First-principles data

formula & symmetry & functional & volume [Å³/atom] & expt. \\
\hline
Ni3Sb & Pmmn & GGA-PBEsol & 12.4 & volume 13.02 Å³/atom (diffraction) \\
ScNaRb₂F₆ & Fm-3m, No. 225 & r²SCAN & 15.7 & - \\